crystal  space group  case  experimental value  theory  remark  result
SrMnO3  I4/mcm  -  SrMnO3 (P63/mmc): volume 11.64 Å³/atom (diffraction)  DFT (PBEsol)  -  volume 10.7 Å^3/atom
L10 NiFe  P4/mmm  -1.5% uniaxial strain along [001]  unstrained NiFe (tetrataenite, P4/mmm): a = 2.533, c = 3.582 Å (X-ray diffraction), density 8.275 g/cm³ (calculated from cell)  DFT (PBE)  -  unit-cell edge length a 2.528 angstrom; c 3.519 angstrom; volumetric mass density 8.453 g/cm³; mean distance to the closest neighbouring atom 2.509 angstrom; minimum first-shell distance around Fe 2.509 angstrom; largest Fe–ligand distance in the first coordination shell 2.528 angstrom
orthorhombic mercury zinc telluride Hg$_2$ZnTe$_3$  Imm2  biaxial ε$_∥$ = +0.75%, (010) plane  -  DFT (PBE)  -  calculated band gap 0.00 eV
cubic Cl$_3$CsIRb$_3$  Pm-3m  [110] axis strained uniaxially by -1%  -  SevenNet-l3i5 (machine-learned potential)  -  volume 43.6 Å^3/atom
tetragonal calcium cobalt antimonide Ca$_2$Co$_3$Sb$_4$  I4/mmm  -  -  DFT (PBE)  -  maximum site-projected spin moment 0.960 Bohr magnetons
cubic cadmium zinc scandium oxide CdZnSc$_4$O$_8$  F-43m  in the CdZnIn$_4$O$_8$ lattice  -  RPBE  -  electron band mass 0.35 m0
orthorhombic scandium indium gallium nitride Sc$_2$InGaN$_4$  Pmmm  -  -  LDA (VWN)  doubtful: it includes the strain energy of another functional's geometry  E − E(Pmm2 ordering) 12.90 meV atom⁻¹
tetragonal RuNiAl$_2$ intermetallic  P4/mmm  biaxial ε$_∥$ = +2%, (110) plane  -  LAK  -  density of states N(E) averaged over approximately E$_F$ ± 0.2 eV 0.342 states/eV per atom; average band velocity magnitude at E$_F$ 5.332 10⁵ m/s
orthorhombic GeO$_4$Sn  Cmmm  [001] axis strained uniaxially by +3%  -  HSEsol  -  calculated band gap 2.52 eV
high-temperature clinoenstatite (MgSiO3)  C2/c  +1.5% biaxial strain in the (001) plane  unstrained MgSiO3 (enstatite, Pbca): band gap 8.8 eV (300 K, normal-incidence specular reflectance)  PW91  -  calculated E$_g$^dir 4.718 eV
Ru3Ga4  C2/m  -1% biaxial strain in the (100) plane  -  revPBE  -  density of states N(E) averaged over approximately E$_F$ ± 0.2 eV 0.746 states/eV per atom
orthorhombic strontium titanium trioxide  Amm2  in the BaTiO$_3$ lattice  unstrained SrTiO3 (cubic perovskite, Pm-3m): smallest direct gap 3.75 eV  r2SCAN meta-GGA  -  calculated E$_g$^dir 3.348 eV
tetragonal hafnium titanium carbide HfTiC$_2$  P4/mmm  -  -  DFT (PBEsol)  -  volume 11.2 Å^3/atom
monoclinic VPtNi intermetallic  C2/c  -  -  SevenNet-0 (machine-learned potential)  -  lowest optical-branch frequency at the BZ center (negative for an imaginary mode) -70.43 cm-1
tetragonal barium lead titanium oxide Ba$_4$PbTi$_5$O$_{15}$  P4/mmm  -  -  DFT (PBE)  -  formation energy -2.96 eV/atom
orthorhombic sodium thallium zinc fluoride NaTlZn$_2$F$_6$  Pmm2  at a pressure of 2.5 GPa  -  DFT (PBE)  -  calculated E$_g$^dir 4.409 eV
tetragonal Hf$_2$LiO$_6$Sb  I-42m  -  -  DFT (PBEsol)  -  volume 12.6 Å^3/atom
rhombohedral AsBiFe$_2$O$_6$  R3  in the ferromagnetic phase  -  DFT (PBEsol)  -  magnetic moment per atom 0.60 Bohr magnetons per atom
orthorhombic GdCuGa$_2$ intermetallic  Cmmm  -  -  DFT (PBE)  -  formation energy -0.51 eV/atom
orthorhombic calcium bismuth niobium oxide Ca$_2$BiNbO$_6$  Amm2  in the Sr$_2$BiNbO$_6$ lattice  -  AM05  -  calculated band gap 3.02 eV
WS3  P6/mmm  -  -  PET-MAD-S 1.6 (machine-learned potential)  -  K$_0$ 84 GPa
zinc-blende InP  F-43m  -1.5% uniaxial strain along [110]  unstrained InP (zinc blende, F-43m): highest zone-centre phonon 305 cm⁻¹ (single crystal, 300 K, Raman scattering)  PET-OMat-S (machine-learned potential)  without LO-TO splitting  highest phonon wavenumber at q = 0 (without LO–TO splitting) 288 cm-1
orthorhombic cobalt nickel germanide CoNiGe$_2$  Pmm2  -  -  DFT (PBE)  -  calculated band gap 0.00 eV
orthorhombic tantalum niobium bismuth oxide Ta$_2$NbBiO$_{10}$  Amm2  -  -  DFT-LDA  -  calculated band gap 1.06 eV